{"compound": "zinc-blende AlP", "space_group": "F-43m", "system": "+1.5% biaxial strain in the (001) plane", "method": "TPSS", "volume [Å³/atom]": 21.0}
{"compound": "InYNAs", "space_group": "P3m1", "method": "r2SCAN meta-GGA", "volume [Å³/atom]": 22.8}
{"compound": "ordered Hg0.5Cd0.5S", "space_group": "P3m1, no. 156", "method": "DFT (PBEsol)", "volume [Å³/atom]": 25.1}
{"compound": "MoZrN2", "space_group": "P4/nmm, no. 129", "method": "SevenNet-0 (machine-learned potential)", "volume [Å³/atom]": 11.2}
{"compound": "fluorite-type LaH2", "method": "PET-OMAD-S (machine-learned potential)", "volume [Å³/atom]": 14.6, "experiment": "volume = 15.09 Å³/atom (diffraction)"}
{"compound": "Ca2Bi", "space_group": "I4/mmm", "method": "DFT (PBEsol)", "volume [Å³/atom]": 32.2, "experiment": "volume = 30.71 Å³/atom (diffraction)"}
{"compound": "Pt2Ga3", "space_group": "P-3m1, no. 164", "method": "PET-OMat-S (machine-learned potential)", "volume [Å³/atom]": 17.0, "experiment": "volume = 15.95 Å³/atom (diffraction)"}
{"compound": "KMgH3", "space_group": "Pm-3m, no. 221", "system": "-0.75% uniaxial strain along [111]", "method": "PBE+D3(BJ)", "volume [Å³/atom]": 12.3, "experiment": "unstrained KMgH3 (Pm-3m): volume = 13.04 Å³/atom (diffraction)"}
{"compound": "tetragonal LaC2", "method": "DFT (PBE)", "volume [Å³/atom]": 17.2, "experiment": "volume = 16.95 Å³/atom (diffraction)"}
{"compound": "ZrSiC2", "space_group": "R3m, no. 160", "system": "at 20 GPa", "method": "r2SCAN meta-GGA", "volume [Å³/atom]": 12.1}
{"compound": "NbMo2Al", "space_group": "P4/mmm, no. 123", "method": "SevenNet-0 (machine-learned potential)", "remark": "doubtful: it relaxed to a cell whose proportions differ from the given one's by over 8%", "volume [Å³/atom]": 16.4}
{"compound": "white tin (Sn)", "system": "at 4 GPa", "method": "GFN1-xTB (tight binding)", "volume [Å³/atom]": 21.5, "experiment": "Sn (I41/amd) at ambient pressure: volume = 27.05 Å³/atom (diffraction)"}
{"compound": "ordered BeSe0.25S0.75", "space_group": "P-43m, no. 215", "method": "PET-OMAD-S (machine-learned potential)", "volume [Å³/atom]": 14.8}
{"compound": "AlP2", "space_group": "P6/mmm", "method": "SevenNet-0 (machine-learned potential)", "remark": "doubtful: it relaxed to a cell whose proportions differ from the given one's by over 8%", "volume [Å³/atom]": 17.1}
{"compound": "PbTiO3", "space_group": "P4mm", "method": "DFT (PBEsol)", "volume [Å³/atom]": 12.5, "experiment": "volume = 12.68 Å³/atom (298 K, diffraction)"}
{"compound": "ZB GaAs", "system": "at 8 GPa", "method": "Tersoff (force field)", "volume [Å³/atom]": 20.7, "experiment": "GaAs (F-43m) at ambient pressure: volume = 22.59 Å³/atom (diffraction)"}
{"compound": "w-InN", "system": "+1% uniaxial strain along [0001]", "method": "DFT (PBEsol)", "volume [Å³/atom]": 15.6, "experiment": "unstrained InN (P63mc): volume = 15.39 Å³/atom (diffraction)"}
{"compound": "hexagonal close-packed Li", "method": "r2SCAN meta-GGA", "volume [Å³/atom]": 21.0, "experiment": "volume = 21.34 Å³/atom (78 K, diffraction)"}
{"compound": "Ca2Sb", "space_group": "I4/mmm, no. 139", "method": "PET-OMAD-S (machine-learned potential)", "volume [Å³/atom]": 30.4, "experiment": "Ca2Sb (I4mm): volume = 30.04 Å³/atom (diffraction)"}
{"compound": "hexagonal close-packed Y", "system": "at 3 GPa", "method": "PW91", "volume [Å³/atom]": 30.5, "experiment": "Y (P63/mmc) at ambient pressure: volume = 33.18 Å³/atom (diffraction)"}
{"compound": "cubic Rb2Te", "method": "PET-OMAD-S (machine-learned potential)", "volume [Å³/atom]": 49.9}
{"compound": "Hf2ZrCN2", "space_group": "P-3m1", "method": "DFT (PBEsol)", "volume [Å³/atom]": 11.8}
{"compound": "B2 RhAl", "space_group": "Pm-3m, no. 221", "method": "DFT (PBE)", "volume [Å³/atom]": 13.6}
{"compound": "hexagonal LiO", "space_group": "P63/mmc", "system": "at 4.5 GPa", "method": "r²SCAN+rVV10", "volume [Å³/atom]": 7.5, "experiment": "LiO (P63/mmc) at ambient pressure: volume = 8.47 Å³/atom (diffraction)"}
{"compound": "hcp Mg", "space_group": "P63/mmc", "system": "+1.5% biaxial strain in the (0001) plane", "method": "DFT (PBEsol)", "volume [Å³/atom]": 23.1, "experiment": "unstrained Mg (P63/mmc): volume = 23.24 Å³/atom (diffraction)"}
{"compound": "fcc Al", "system": "at 3 GPa", "method": "PET-OMat-S (machine-learned potential)", "volume [Å³/atom]": 15.9, "experiment": "Al (Fm-3m) at ambient pressure: volume = 16.60 Å³/atom (diffraction)"}
{"compound": "HfO2", "space_group": "P3_221, no. 154", "method": "DFT (PBEsol)", "remark": "doubtful", "volume [Å³/atom]": 24.3, "experiment": "HfO2 (P21/c): volume = 11.53 Å³/atom (diffraction)"}
{"compound": "delafossite AgInO2", "space_group": "R-3m, no. 166", "system": "+1% biaxial strain in the (0001) plane", "method": "DFT (PBE)", "volume [Å³/atom]": 15.6, "experiment": "unstrained AgInO2 (R-3m): volume = 14.63 Å³/atom (diffraction)"}
{"compound": "rock salt TiC", "space_group": "Fm-3m, no. 225", "method": "DFT-LDA", "volume [Å³/atom]": 9.6, "experiment": "volume = 10.13 Å³/atom (diffraction)"}
{"compound": "half-Heusler ScNiBi", "method": "PET-OMat-S (machine-learned potential)", "volume [Å³/atom]": 20.3}
{"compound": "ordered Ga0.5Al0.5N", "space_group": "P3m1, no. 156", "system": "+1.2% biaxial strain in the (0001) plane", "method": "RPBE", "volume [Å³/atom]": 11.6}
{"compound": "FeAs2", "space_group": "Pnnm", "system": "+3% uniaxial strain along [100]", "method": "PET-MAD-S 1.6 (machine-learned potential)", "volume [Å³/atom]": 15.2, "experiment": "unstrained FeAs2 (Pnnm): volume = 15.19 Å³/atom (diffraction)"}